First-principles data

formula & symmetry & system & method & remark & result & lab value \\
\hline
Ge4SSeTe2 & - & two-dimensional crystal, +1% in-plane biaxial strain & DFT (LDA) & - & electron affinity 4.04 eV & - \\
Y2CrB2 & P42/mnm & - & DFT (PBE) & - & unit cell dimension a 5.832 angstrom; length of lattice vector c 9.988 angstrom & - \\
zinc-blende SiGe & F-43m & - & DFT (r2SCAN) & - & atomic volume 21.4 Å3/atom & - \\
In2GaPAs2 & P-4m2 & - & DFT (PBEsol) & without LO-TO splitting & maximum zone-center phonon frequency (no LO-TO splitting) 325 cm⁻¹ & - \\
CdAuAlSe4 & R3m & - & MACE-MPA-0 (machine-learned potential) & - & lowest optical phonon frequency at Γ (imaginary shown as negative) 11.10 cm⁻¹ & - \\
GaAlPAs & P3m1 & +1% biaxial strain in the (0001) plane, other dimensions held & GLLB-SC & - & average electron effective mass 0.16 m_e & - \\
HfNb5N6 & C2/m & uniaxially strained by -2.4% along [100] & MACE-MPA-0 (machine-learned potential) & - & atomic volume 11.2 Å3/atom & - \\
cubic PbTiO3 & Pm-3m & started as Pm-3m & HSEsol & - & calculated E_g^dir 2.660 eV & - \\
Sr2HfRuO6 & C2/m & - & DFT (r2SCAN) & doubtful: it includes the strain energy of another functional's geometry & formation enthalpy -2.91 eV atom⁻¹ & - \\
α-aluminium arsenate & - & uniaxially strained by +1.6% along [0001] & DFT (PBE) & - & atomic volume 14.7 Å3/atom & unstrained AlAsO4 (P3121): volume 13.68 Å³/atom (diffraction) \\
MnZn & Pm-3m & - & PBE+SOC & - & near-Fermi-level density of states (DOS, window half-width ≈ 0.2 eV) 0.488 states/eV per atom; average Fermi velocity 3.096 10⁵ m/s; largest single-site spin moment (m_max) 2.763 μB & Mn0.50Zn0.50 (alloy, β1, CsCl type, Pm-3m): ordered moment 3.4 μB (for Mn, canted, total Mn moment, neutron diffraction) \\
CuZn7O8 & Amm2 & - & DFT (r2SCAN) & - & largest single-site spin moment (m_max) 0.641 μB & - \\
In2PCl & R3m & - & PET-OMAD-S+D3(BJ) (machine-learned potential) & - & bulk modulus B 26 GPa & - \\
Ba2AsSbS6 & Fm-3m & - & PET-OMAD-S (machine-learned potential) & - & atomic volume 24.0 Å3/atom & - \\
CuPt-ordered InGaSb2 & R3m & -2.4% biaxial strain parallel to (0001) & PBE+D3(BJ) & - & lowest optical phonon frequency at Γ (imaginary shown as negative) 58.05 cm⁻¹ & - \\
Ga2AlPAs2 & Pm & - & MACE-MPA-0 (machine-learned potential) & - & lowest optical phonon frequency at Γ (imaginary shown as negative) 64.38 cm⁻¹ & - \\
wurtzite cadmium(II) oxide & - & - & DFT (r2SCAN) & - & lowest optical phonon frequency at Γ (imaginary shown as negative) 57.67 cm⁻¹ & - \\
ZrTaGe2 & Pmm2 & uniaxially strained by -1.6% along [010] & DFT (PBEsol) & - & unit cell dimension a 3.072 angstrom; unit cell dimension b 4.249 angstrom; length of lattice vector c 5.395 angstrom; mass density 9.842 g/cm^3; average nearest-neighbor distance ⟨d_NN⟩ 2.754 angstrom; shortest Ta nearest-neighbour distance 2.728 angstrom & - \\
KCr3Si2O9 & Cmcm & - & PBE+U & - & unit cell dimension a 5.813 angstrom; unit cell dimension b 10.00 angstrom; length of lattice vector c 13.23 angstrom & - \\
Sr2PtTeO6 & I4/m & (100) biaxial strain, ε_∥ = +1.5%, ε_⊥ = 0 & SevenNet-l3i5 (machine-learned potential) & - & strain energy 6.035 meV atom⁻¹; average in-plane stress (tensile positive) 4.020 GPa & - \\
magnesium metatitanate & P4mm & under an applied pressure of 10 GPa & hybrid DFT (HSE06) & - & calculated E_g^dir 4.924 eV & MgTiO3 (geikielite, R-3) at ambient pressure: band gap 3.7 eV \\
EuTiO3 & I4/mcm & +2.4% biaxial strain in the (001) plane, other dimensions held & MACE-MPA-0 (machine-learned potential) & - & strain energy 15.68 meV atom⁻¹; average in-plane stress (tensile positive) 8.120 GPa & - \\
TiMo & Pm-3m & - & SevenNet-l3i5 (machine-learned potential) & - & formation enthalpy -0.28 eV atom⁻¹ & - \\
HfTiS2Se2 & - & two-dimensional crystal, +2% in-plane biaxial strain & PET-OMat-S (machine-learned potential) & - & strain energy 7.457 meV atom⁻¹; average in-plane stress σ_2D (+ tensile, − compressive) 1.545 N/m & - \\
Ga3NO3 & P63/m & -1.2% biaxial strain parallel to (10-10) & DFT (PBEsol) & - & strain energy 2.608 meV atom⁻¹; average in-plane stress (tensile positive) -2.518 GPa & - \\
thiospinel CoNi2S4 & - & - & DFT (r2SCAN) & - & atomic volume 14.5 Å3/atom & - \\
cubic ZrO2 & Fm-3m & - & HSE06@PBE & - & calculated E_g^dir 5.718 eV & ZrO2 (monoclinic, P21/c): smallest direct gap 5.3 eV (electron energy loss spectroscopy) \\
Al2SeS & Pmn21 & uniaxially strained by +1% along [001] & DFT (PBE) & - & static dielectric constant ε_0 9.3 & - \\
nickel monoxide & R-3m & - & MACE-MPA-0 (machine-learned potential) & - & atomic volume 9.6 Å3/atom & NiO (Fm-3m): volume 9.12 Å³/atom (diffraction) \\
hafnium mononitride & P63/mmc & - & MS2 & - & atomic volume 11.8 Å3/atom & HfN (Fm-3m): volume 11.53 Å³/atom (diffraction) \\
LiVF4 & I41md & +1.2% biaxial strain in the (100) plane & SevenNet-l3i5 (machine-learned potential) & - & strain energy 1.314 meV atom⁻¹; average in-plane stress (tensile positive) 1.496 GPa & - \\
polar orthorhombic hafnium dioxide & Pca21 & - & revTPSS & - & calculated electronic band gap 4.39 eV & HfO2 (amorphous): band gap 5.7 eV (electron energy loss spectroscopy) \\